Relaxed structures from a DFT study of interstitial Pt in HfSiO4 (I41/amd)

They can include metastable forms and reference structures, such as a clean host or a free molecule. Learned potentials proposed many of the starting structures, and made any amorphous part.

A periodic cell (Hf42O168PtSi42), relaxed in r2SCAN:
253
Lattice="-13.1625 0 5.9708 -6.5812 -13.1625 0 3.2906 3.2906 14.927" pbc="T T T"
O -4.505 -8.229 0.318
Si -3.293 -4.934 0.743
O -6.606 -10.275 1.139
O -6.912 -12.713 1.175
O -9.861 -12.737 1.815
O -3.294 -6.151 1.823
O -3.29 -3.72 1.826
Si -6.58 -4.931 2.239
Hf -3.298 -1.645 2.239
Si -6.564 -11.414 2.303
O -1.219 -1.688 2.644
O -7.795 -8.22 2.654
O -5.366 -8.228 2.668
O -5.366 -1.644 2.654
O -11.936 -11.524 3.314
O -7.798 -4.937 3.315
O -5.363 -4.926 3.317
O -7.805 -11.48 3.354
O -5.43 -11.169 3.5
Hf -9.868 -11.519 3.735
Si -6.589 -8.211 3.747
Hf -9.868 -4.95 3.722
Hf -3.294 -4.933 3.733
Si -6.584 -1.644 3.731
O -9.871 -9.45 4.147
O -9.874 -7.02 4.147
O -3.296 -7.005 4.148
O -9.825 -2.879 4.103
O -3.289 -2.863 4.146
O -3.285 -0.432 4.139
O -13.163 -9.455 4.804
O -13.162 -7.028 4.807
O -6.576 -6.981 4.809
O -6.582 -2.861 4.809
O -6.586 -0.432 4.816
O 0.039 -0.432 4.761
O -6.657 -9.383 4.877
Hf -13.167 -11.524 5.219
Si -9.878 -8.236 5.228
Hf -13.17 -4.976 5.213
Hf -6.58 -4.93 5.228
Si -9.862 -1.7 5.22
Si -3.288 -1.645 5.223
Hf -6.591 -11.483 5.254
O -17.605 -11.17 5.456
O -15.229 -11.482 5.602
O -11.098 -11.527 5.641
O -8.668 -11.528 5.647
O -11.093 -4.952 5.643
O -8.658 -4.955 5.634
O -4.508 -4.933 5.638
O -2.076 -4.944 5.64
O -15.239 -8.225 6.301
O -11.1 -8.248 6.301
O -8.673 -8.22 6.321
O -4.512 -8.227 6.307
O -11.078 -1.922 6.279
O -8.652 -1.69 6.312
O -4.505 -1.647 6.3
O -2.072 -1.634 6.302
Si -9.884 -11.529 6.721
Si -16.47 -11.415 6.653
Hf -13.168 -8.252 6.717
Hf -6.595 -8.218 6.725
Si -9.87 -4.98 6.714
Si -3.292 -4.939 6.718
Hf -13.217 -1.774 6.689
Hf -6.573 -1.649 6.717
O -13.174 -10.314 7.133
O -6.583 -10.305 7.146
O -13.16 -6.194 7.133
O -6.585 -6.151 7.133
O -13.214 -3.793 7.1
O -6.581 -3.722 7.133
O -6.592 0.418 7.142
O -0.001 0.418 7.131
Pt -11.518 0.26 7.463
O -16.429 -10.277 7.817
O -9.878 -10.314 7.801
O -9.884 -6.19 7.797
O -3.294 -6.155 7.797
O -9.823 -3.792 7.828
O -3.286 -3.721 7.796
O -9.542 0.448 7.78
O -3.298 0.419 7.801
Si -13.17 -11.525 8.218
Hf -16.455 -8.215 8.216
Hf -9.879 -8.249 8.213
Hf -3.297 -8.231 8.208
Si -13.169 -4.982 8.214
Si -6.58 -4.938 8.213
Hf -9.817 -1.774 8.238
Hf -3.283 -1.65 8.209
Si 0.001 1.632 8.215
O -14.382 -8.232 8.627
O -11.949 -8.249 8.628
O -7.804 -8.232 8.631
O -5.37 -8.229 8.623
O -11.957 -1.921 8.647
O -7.775 -1.685 8.632
O -5.351 -1.65 8.624
O -1.21 -1.648 8.619
O -14.367 -11.495 9.322
O -11.944 -11.526 9.289
O -14.381 -4.958 9.294
O -11.947 -4.953 9.286
O -7.793 -4.955 9.299
O -5.362 -4.937 9.288
O -1.216 1.635 9.292
O 1.219 1.632 9.292
Hf -16.45 -11.489 9.735
Si -13.166 -8.239 9.706
Si -6.583 -8.233 9.704
Hf -9.867 -4.976 9.714
Hf -3.288 -4.94 9.699
Si -13.173 -1.699 9.707
Si -6.559 -1.658 9.709
Si 0.006 -1.645 9.698
Hf -3.292 1.634 9.703
O -9.873 -9.459 10.121
O -16.425 -9.435 10.134
O -9.876 -7.029 10.121
O -3.302 -7.015 10.109
O -9.831 -2.886 10.132
O -3.283 -2.865 10.114
O -9.903 -0.446 10.089
O -3.286 -0.434 10.116
O -13.163 -9.448 10.793
O -6.58 -9.449 10.784
O -13.164 -7.021 10.784
O -6.576 -7.018 10.786
O -13.21 -2.879 10.822
O -6.569 -2.871 10.789
O -6.575 -0.436 10.78
O 0.007 -0.429 10.777
Si -16.453 -8.215 11.204
Si -9.875 -8.244 11.201
Si -3.3 -8.238 11.18
Hf -13.168 -4.951 11.205
Hf -6.579 -4.944 11.196
Si -9.872 -1.645 11.193
Si -3.288 -1.65 11.195
Hf -6.576 1.641 11.196
Hf -0.001 1.643 11.194
O -17.664 -11.548 11.64
O -15.241 -11.529 11.607
O -8.656 -4.957 11.611
O -11.089 -4.944 11.607
O -4.506 -4.926 11.599
O -2.071 -4.937 11.605
O -4.507 1.637 11.608
O -2.075 1.642 11.609
O 2.073 1.659 11.614
O -15.239 -8.216 12.284
O -11.091 -8.236 12.278
O -8.658 -8.235 12.278
O -4.504 -8.234 12.277
O -11.088 -1.661 12.27
O -8.653 -1.632 12.269
O -4.506 -1.648 12.273
O -2.073 -1.644 12.274
Hf -13.164 -8.236 12.691
Hf -6.587 -8.226 12.69
Si -9.873 -4.945 12.688
Si -3.291 -4.924 12.678
Hf -13.16 -1.651 12.685
Hf -6.579 -1.651 12.687
Hf -0.002 -1.644 12.681
Si -9.865 1.631 12.704
Si -3.291 1.642 12.687
O -13.168 -10.31 13.103
O -6.586 -10.302 13.104
O -13.162 -6.16 13.102
O -6.581 -6.151 13.097
O -13.158 -3.726 13.111
O -6.583 -3.723 13.1
O -6.586 0.422 13.102
O -0.013 0.427 13.092
O -16.445 -10.309 13.771
O -9.877 -10.304 13.765
O -9.876 -6.159 13.768
O -3.321 -6.142 13.75
O -9.867 -3.725 13.762
O -3.286 -3.713 13.763
O -9.855 0.418 13.783
O -3.294 0.427 13.767
Hf -3.295 -8.196 14.148
Hf -9.872 -8.231 14.182
Si -13.161 -4.944 14.183
Si -6.579 -4.938 14.181
Hf -9.869 -1.654 14.18
Hf -3.289 -1.641 14.179
Si -6.585 1.637 14.183
Si -0.022 1.638 14.174
O -14.383 -8.239 14.594
O -11.948 -8.239 14.592
O -7.8 -8.229 14.595
O -5.378 -8.198 14.562
O -7.797 -1.66 14.588
O -5.364 -1.654 14.591
O -11.94 -1.649 14.59
O -1.221 -1.634 14.595
O -14.378 -4.945 15.259
O -11.942 -4.943 15.258
O -7.795 -4.943 15.259
O -5.363 -4.929 15.26
O -7.799 1.639 15.265
O -5.368 1.639 15.261
O -1.23 1.645 15.259
O 1.194 1.608 15.252
Si -13.165 -8.241 15.67
Si -6.575 -8.225 15.667
Hf -9.867 -4.942 15.67
Hf -3.289 -4.922 15.668
Si -6.581 -1.655 15.668
Hf -9.871 1.637 15.678
Hf -3.297 1.646 15.672
O -16.472 -9.453 16.074
O -9.865 -9.445 16.08
O -9.866 -7.014 16.084
O -9.861 -2.867 16.079
O -3.285 -2.857 16.087
O -9.873 -0.436 16.092
O -3.296 -0.424 16.087
O -13.162 -7.015 16.738
O -13.16 -2.861 16.747
O -6.588 -0.436 16.74
O -13.162 -9.455 16.753
O -6.571 -7.013 16.751
O -6.58 -2.868 16.753
Si -9.86 -8.231 17.161
Hf -13.152 -4.929 17.159
Hf -6.575 -4.944 17.166
Si -9.87 -1.656 17.164
Hf -6.583 1.639 17.168
O -11.071 -4.924 17.559
O -8.645 -4.948 17.578
O -8.655 1.631 17.585
O -4.509 1.659 17.579
O -15.244 -8.253 18.213
O -11.076 -8.237 18.235
O -11.088 -1.666 18.241
O -8.655 -1.657 18.247
Hf -13.153 -8.194 18.629
Si -9.867 -4.95 18.65
Si -9.872 1.646 18.662
O -13.085 -6.095 19.006
O -13.171 -3.694 19.072
O -6.62 2.859 19.122
O -9.913 0.406 19.722
O -9.841 2.847 19.764
Si -13.155 -4.923 20.136
O -11.952 -1.657 20.556

A periodic cell (Hf42O168PtSi42, charge -2), relaxed in r2SCAN:
253
Lattice="-13.1625 0 5.9708 -6.5812 -13.1625 0 3.2906 3.2906 14.927" pbc="T T T"
O -4.521 -8.237 0.335
Si -3.285 -4.928 0.732
O -6.539 -12.74 1.157
O -6.598 -10.31 1.176
O -9.897 -12.738 1.824
O -3.291 -6.147 1.782
O -3.287 -3.706 1.802
Si -6.572 -11.532 2.247
Si -6.583 -4.936 2.227
Hf -3.278 -1.648 2.235
O -7.806 -8.157 2.625
O -5.359 -1.649 2.647
O -1.201 -1.646 2.634
O -5.384 -8.261 2.685
O -7.818 -11.627 3.289
O -11.951 -11.516 3.319
O -7.794 -4.928 3.309
O -5.365 -4.939 3.295
Hf -9.88 -11.535 3.732
Hf -9.854 -4.939 3.745
Hf -3.289 -4.925 3.731
Si -6.579 -1.631 3.721
Si -6.619 -8.253 3.756
O -3.243 -6.999 4.012
O -9.887 -9.455 4.146
O -9.861 -2.862 4.15
O -3.24 -2.838 4.095
O -3.301 -0.435 4.143
O -9.882 -7.018 4.153
O -6.911 -9.549 4.678
O -13.171 -9.445 4.805
O -13.165 -7.006 4.807
O -6.639 -7.016 4.832
O -6.609 -2.84 4.8
O -0.011 -0.462 4.811
O -6.577 -0.413 4.795
Hf -6.643 -11.56 5.208
Hf -13.169 -11.508 5.22
Si -9.915 -8.241 5.223
Hf -13.151 -4.935 5.227
Hf -6.53 -4.897 5.207
Si -3.284 -1.665 5.213
Si -9.864 -1.645 5.229
O -8.694 -11.595 5.613
O -17.67 -11.53 5.627
O -15.239 -11.53 5.629
O -11.105 -11.522 5.642
O -2.092 -5.019 5.619
O -11.078 -4.937 5.645
O -8.648 -4.926 5.635
O -4.515 -4.697 5.571
Pt -4.853 -9.412 6.119
O -15.236 -8.236 6.294
O -11.13 -8.241 6.296
O -8.737 -8.228 6.341
O -4.509 -1.653 6.279
O -2.073 -1.686 6.299
O -11.082 -1.649 6.304
O -8.649 -1.63 6.307
O -3.957 -6.846 6.386
Si -9.886 -11.563 6.722
Si -16.457 -11.53 6.708
Hf -13.18 -8.218 6.721
Si -3.347 -5.232 6.705
Si -9.856 -4.936 6.722
Hf -13.15 -1.646 6.713
Hf -6.573 -1.622 6.708
Hf -6.731 -8.035 6.801
O -13.163 -10.296 7.128
O -6.758 -10.343 7.126
O -13.15 -6.14 7.119
O -6.602 -6.029 7.127
O -13.151 -3.715 7.127
O -6.573 0.439 7.118
O -0.012 0.391 7.136
O -6.59 -3.645 7.153
O -16.464 -10.311 7.769
O -9.866 -10.332 7.791
O -9.866 -6.155 7.803
O -3.372 -3.824 7.754
O -9.86 -3.719 7.801
O -9.873 0.426 7.795
O -3.293 0.384 7.796
Hf -3.292 -8.134 8.096
O -2.826 -6.067 8.094
Si -13.148 -11.514 8.202
Hf -16.433 -8.232 8.236
Hf -9.902 -8.243 8.224
Si -13.152 -4.931 8.209
Si -6.575 -4.846 8.239
Hf -3.291 -1.769 8.175
Hf -9.856 -1.639 8.224
Si -0.024 1.614 8.207
O -14.328 -8.188 8.579
O -11.932 -8.228 8.627
O -5.383 -8.059 8.635
O -11.935 -1.658 8.626
O -1.212 -1.68 8.626
O -7.783 -1.625 8.626
O -5.352 -1.634 8.618
O -7.829 -8.177 8.684
O 1.226 1.653 9.25
O -18.531 -11.496 9.317
O -14.358 -11.539 9.278
O -11.932 -11.523 9.278
O -14.371 -4.924 9.278
O -11.938 -4.939 9.286
O -7.797 -4.902 9.306
O -5.36 -4.932 9.31
O -1.214 1.608 9.313
Hf -16.416 -11.459 9.697
Si -13.154 -8.226 9.704
Si -6.571 -8.183 9.725
Hf -9.878 -4.94 9.714
Hf -3.234 -4.937 9.724
Si -13.158 -1.67 9.697
Si 0.007 -1.65 9.703
Si -6.564 -1.633 9.7
Hf -3.284 1.611 9.695
O -16.221 -9.394 10.008
O -9.874 -9.458 10.115
O -9.886 -7.017 10.128
O -9.866 -2.869 10.119
O -3.282 -2.856 10.103
O -9.836 -0.443 10.094
O -3.285 -0.43 10.124
O -3.336 -6.992 10.208
O -13.122 -9.458 10.76
O -6.556 -9.433 10.764
O -13.131 -7.012 10.781
O -6.599 -6.996 10.832
O -13.163 -2.884 10.777
O -6.569 -2.851 10.78
O -6.554 -0.425 10.787
O 0.01 -0.422 10.771
Hf -13.139 -11.511 11.19
Si -9.872 -8.242 11.198
Si -3.312 -8.249 11.2
Si -16.489 -8.074 11.24
Hf -13.203 -4.958 11.21
Hf -6.569 -4.927 11.208
Si -9.861 -1.643 11.191
Si -3.283 -1.646 11.188
Hf 0.014 1.652 11.183
O -17.605 -11.747 11.625
O -15.191 -11.538 11.593
O -11.092 -4.944 11.615
O -8.654 -4.942 11.613
O -2.062 -4.924 11.647
O -4.489 1.633 11.606
O -2.056 1.648 11.613
O 2.073 1.634 11.612
O -4.52 -4.916 11.653
O -15.139 -8.242 12.224
O -4.514 -8.258 12.31
O -11.077 -8.241 12.287
O -8.65 -8.245 12.272
O -11.081 -1.665 12.27
O -8.643 -1.657 12.272
O -4.496 -1.659 12.276
O -2.064 -1.656 12.267
Hf -13.173 -8.237 12.704
Hf -6.58 -8.224 12.699
Si -9.873 -4.948 12.687
Si -3.292 -4.941 12.708
Hf -13.155 -1.671 12.685
Hf -6.574 -1.645 12.687
Hf 0.015 -1.641 12.685
Si -9.788 1.581 12.711
Si -3.274 1.641 12.685
O -13.129 -10.32 13.102
O -6.58 -10.299 13.094
O -13.155 -6.156 13.136
O -6.583 -6.154 13.122
O -13.161 -3.731 13.098
O -6.588 -3.716 13.107
O -6.569 0.417 13.11
O 0.011 0.433 13.092
O -9.86 -10.308 13.768
O -9.856 -6.165 13.766
O -3.292 -6.163 13.781
O -9.858 -3.735 13.771
O -3.283 -3.722 13.784
O -9.817 0.359 13.781
O -3.277 0.422 13.76
O -16.228 -10.417 13.853
Hf -9.876 -8.232 14.177
Hf -3.293 -8.234 14.18
Si -13.147 -4.927 14.203
Si -6.577 -4.931 14.186
Hf -9.862 -1.668 14.191
Hf -3.28 -1.654 14.174
Si -6.558 1.635 14.187
Si 0.009 1.648 14.172
O -14.368 -8.276 14.594
O -11.93 -8.231 14.62
O -7.798 -8.225 14.596
O -5.366 -8.238 14.61
O -11.938 -1.664 14.595
O -7.786 -1.658 14.6
O -5.356 -1.649 14.596
O -1.209 -1.626 14.574
O -1.208 1.645 15.249
O 1.226 1.653 15.25
O -11.901 -4.943 15.252
O -7.789 -4.933 15.27
O -5.359 -4.934 15.257
O -7.742 1.597 15.304
O -5.333 1.643 15.256
O -14.283 -4.796 15.361
Si -13.168 -8.234 15.676
Si -6.587 -8.228 15.679
Hf -9.86 -4.944 15.676
Hf -3.284 -4.938 15.697
Si -6.57 -1.65 15.679
Hf -3.276 1.643 15.668
Hf -9.838 1.655 15.668
O -16.489 -9.463 16.104
O -9.862 -9.447 16.088
O -9.86 -7.012 16.09
O -9.856 -2.873 16.098
O -3.28 -2.856 16.074
O -9.862 -0.44 16.096
O -3.288 -0.427 16.078
O -13.156 -9.447 16.764
O -13.176 -7.009 16.752
O -6.576 -7.012 16.756
O -6.577 -2.865 16.758
O -13.117 -2.839 16.786
O -6.561 -0.438 16.764
Si -9.874 -8.229 17.165
Hf -13.149 -4.923 17.182
Hf -6.571 -4.935 17.166
Si -9.856 -1.65 17.172
Hf -6.571 1.639 17.169
O -11.079 -4.938 17.58
O -8.649 -4.939 17.587
O -8.645 1.642 17.59
O -4.5 1.655 17.569
O -11.093 -8.222 18.238
O -15.247 -8.255 18.254
O -8.64 -1.65 18.253
O -11.071 -1.645 18.252
Hf -13.176 -8.229 18.651
Si -9.868 -4.935 18.661
Si -9.871 1.641 18.656
O -13.166 -6.158 19.079
O -13.157 -3.717 19.087
O -6.574 2.859 19.075
O -9.862 0.425 19.736
O -9.871 2.851 19.743
Si -13.174 -4.941 20.161
O -11.936 -1.627 20.552

A periodic cell (Hf42O168PtSi42, charge -4), relaxed in r2SCAN:
253
Lattice="-13.1625 0 5.9708 -6.5812 -13.1625 0 3.2906 3.2906 14.927" pbc="T T T"
O -4.505 -8.236 0.322
Si -3.285 -4.989 0.738
O -6.233 -12.635 0.998
O -6.588 -10.307 1.057
O -10.175 -12.78 1.759
O -3.313 -6.208 1.809
O -3.327 -3.801 1.84
Si -6.561 -4.973 2.229
Hf -3.342 -1.741 2.233
Si -6.656 -11.462 2.285
O -5.403 -8.388 2.64
O -7.807 -8.061 2.584
O -5.41 -1.696 2.622
Pt -1.453 -0.004 2.986
O -7.79 -4.962 3.292
O -5.359 -4.997 3.322
O -11.981 -11.482 3.352
O -7.356 -10.267 3.426
Hf -9.919 -11.436 3.745
Si -6.665 -8.609 3.725
Hf -3.251 -4.971 3.746
Hf -9.852 -4.943 3.718
Si -6.592 -1.677 3.744
O -9.915 -9.384 4.145
O -9.85 -6.993 4.13
O -9.875 -2.859 4.136
O -3.292 -2.867 4.146
O -3.328 -7.035 4.15
O -3.591 -0.4 4.203
O -13.166 -9.433 4.818
O -6.666 -7.166 4.766
O -13.148 -7.004 4.834
O -6.574 -2.905 4.804
O -6.575 -0.446 4.812
Hf -6.544 -11.565 5.116
O -6.137 -9.427 5.096
Hf -13.146 -11.492 5.241
Si -9.88 -8.183 5.235
Hf -6.572 -5.076 5.181
Hf -13.101 -4.912 5.234
Si -9.858 -1.64 5.217
Si -3.314 -1.63 5.217
O -15.194 -11.518 5.639
O -8.644 -11.471 5.592
O -17.579 -11.435 5.572
O -10.995 -5.037 5.554
O -4.504 -4.968 5.648
O -8.608 -4.941 5.638
O -11.086 -11.444 5.675
O -2.074 -4.947 5.671
O -15.234 -8.219 6.311
O -11.094 -8.169 6.319
O -8.663 -8.241 6.313
O -8.629 -1.652 6.278
O -4.503 -1.705 6.338
O -11.056 -1.609 6.296
O -2.082 -1.597 6.287
O -4.417 -8.12 6.404
Si -16.421 -11.51 6.711
Si -9.833 -11.488 6.707
Hf -6.531 -8.251 6.713
Si -9.846 -4.941 6.697
Si -3.295 -4.937 6.733
Hf -6.574 -1.668 6.712
Hf -13.183 -8.089 6.765
Hf -13.129 -1.603 6.828
O -12.722 -3.739 6.853
O -13.162 -10.256 7.145
O -6.566 -6.157 7.113
O -6.569 -3.719 7.137
O -6.553 0.448 7.128
O -6.64 -10.265 7.25
O -13.248 -6.003 7.181
O -0.034 0.426 7.166
O -16.414 -10.302 7.797
O -9.838 -10.288 7.81
O -9.873 -6.139 7.801
O -3.261 -6.132 7.836
O -9.849 -3.719 7.769
O -3.286 -3.715 7.806
O -9.814 0.43 7.779
O -3.266 0.45 7.782
Si -13.151 -11.487 8.202
Hf -16.503 -8.256 8.235
Hf -9.861 -8.213 8.207
Hf -3.277 -8.214 8.229
Si -6.584 -4.939 8.196
Si -13.251 -4.561 8.221
Hf -9.885 -1.633 8.199
Hf -3.271 -1.634 8.189
Si -0.018 1.637 8.226
O -13.94 -2.904 8.522
O -14.391 -8.204 8.648
O -11.947 -8.184 8.626
O -7.777 -1.642 8.613
O -5.341 -1.632 8.632
O -1.223 -1.649 8.64
O -7.816 -8.192 8.663
O -5.35 -8.214 8.663
O -11.866 -1.633 8.659
O -18.447 -11.539 9.253
O -14.355 -11.516 9.298
O -11.929 -11.504 9.283
O -7.799 -4.947 9.283
O -5.366 -4.948 9.282
O -11.984 -4.787 9.303
O -1.218 1.617 9.338
O 1.215 1.623 9.297
O -14.395 -5.116 9.355
Hf -16.466 -11.535 9.71
Hf -9.862 -11.509 9.704
Si -13.162 -8.202 9.71
Si -6.585 -8.226 9.714
Hf -9.921 -4.916 9.682
Hf -3.282 -4.928 9.706
Si -13.236 -1.709 9.659
Si -6.567 -1.639 9.694
Si 0.004 -1.648 9.698
O -9.877 -9.436 10.119
O -9.891 -6.997 10.122
O -3.274 -7.002 10.132
O -9.83 -2.87 10.119
O -3.279 -2.856 10.114
O -9.811 -0.435 10.132
O -3.288 -0.416 10.113
O -16.434 -9.457 10.154
O -13.141 -9.441 10.771
O -6.591 -9.448 10.792
O -13.109 -7.022 10.822
O -6.575 -7.011 10.794
O -6.565 -2.86 10.77
O -6.556 -0.426 10.779
O 0.006 -0.436 10.786
O -13.165 -2.864 10.887
O -12.81 -0.535 10.945
Hf -13.157 -11.509 11.182
Si -16.442 -8.23 11.22
Si -9.865 -8.217 11.193
Si -3.286 -8.227 11.204
Hf -13.167 -4.917 11.189
Hf -6.586 -4.941 11.177
Si -9.837 -1.657 11.2
Si -3.275 -1.637 11.186
Hf 0.009 1.639 11.197
O -17.63 -11.56 11.617
O -15.197 -11.516 11.637
O -11.081 -4.944 11.613
O -8.648 -4.94 11.608
O -4.504 -4.921 11.59
O -2.066 -4.921 11.601
O -2.069 1.646 11.628
O -4.499 1.651 11.61
O 2.075 1.678 11.568
O -15.193 -8.227 12.268
O -11.067 -8.237 12.287
O -8.644 -8.228 12.264
O -4.516 -8.228 12.257
O -10.992 -1.729 12.343
O -8.603 -1.644 12.265
O -4.492 -1.643 12.262
O -2.058 -1.632 12.263
Hf -13.143 -8.218 12.687
Hf -6.56 -8.233 12.702
Si -9.863 -4.945 12.687
Si -3.289 -4.931 12.676
Hf -13.11 -1.631 12.659
Hf -6.56 -1.643 12.679
Hf 0.029 -1.644 12.684
Si -9.851 1.637 12.694
Si -3.289 1.643 12.696
O -13.137 -10.296 13.102
O -6.568 -10.314 13.126
O -13.147 -6.167 13.129
O -6.572 -6.15 13.086
O -13.147 -3.729 13.137
O -6.583 -3.718 13.09
O -6.557 0.428 13.102
O 0.037 0.425 13.09
O -3.287 -6.148 13.73
O -3.29 -3.706 13.738
O -16.447 -10.301 13.77
O -9.863 -10.304 13.774
O -9.871 -6.163 13.765
O -9.838 -3.742 13.782
O -9.845 0.425 13.779
O -3.306 0.42 13.765
Hf -9.856 -8.228 14.179
Hf -3.24 -8.246 14.211
Si -13.148 -4.943 14.194
Si -6.582 -4.938 14.165
Hf -9.855 -1.656 14.182
Hf -3.27 -1.66 14.176
Si -6.569 1.648 14.176
Si 0.03 1.62 14.198
O -5.376 -8.277 14.608
O -14.364 -8.226 14.598
O -11.928 -8.225 14.602
O -7.797 -8.167 14.562
O -5.349 -1.651 14.586
O -1.202 -1.66 14.574
O -11.923 -1.643 14.617
O -7.779 -1.637 14.582
O -5.364 -4.935 15.228
O -1.23 1.563 15.226
O -7.788 1.65 15.249
O -14.364 -4.943 15.277
O -11.929 -4.948 15.277
O -7.792 -4.945 15.251
O -5.356 1.646 15.259
O 1.219 1.593 15.311
Si -6.603 -8.253 15.681
Si -13.149 -8.224 15.674
Hf -3.293 -4.965 15.681
Hf -9.853 -4.936 15.686
Si -6.568 -1.637 15.662
Hf -9.876 1.649 15.67
Hf -3.286 1.627 15.682
O -3.238 -2.86 16.044
O -16.442 -9.435 16.082
O -9.868 -9.447 16.089
O -9.862 -7.014 16.091
O -9.851 -2.861 16.074
O -9.855 -0.425 16.091
O -3.288 -0.448 16.089
O -13.15 -9.446 16.741
O -13.151 -7.006 16.75
O -13.16 -2.868 16.747
O -6.59 -2.855 16.73
O -6.565 -0.418 16.733
O -6.579 -7.021 16.757
Si -9.874 -8.231 17.17
Hf -13.148 -4.93 17.172
Hf -6.535 -4.922 17.158
Si -9.862 -1.648 17.162
Hf -6.587 1.65 17.165
O -11.074 -4.917 17.589
O -8.652 -4.917 17.578
O -4.521 1.639 17.586
O -8.656 1.667 17.557
O -15.215 -8.234 18.226
O -11.098 -8.23 18.235
O -11.094 -1.682 18.209
O -8.631 -1.66 18.216
Si -9.883 1.652 18.641
Hf -13.15 -8.217 18.66
Si -9.856 -4.928 18.676
O -13.131 -6.132 19.055
O -13.157 -3.714 19.076
O -6.567 2.865 19.058
O -9.919 0.392 19.619
O -9.9 2.861 19.702
Si -13.152 -4.932 20.157
O -11.939 -1.629 20.562
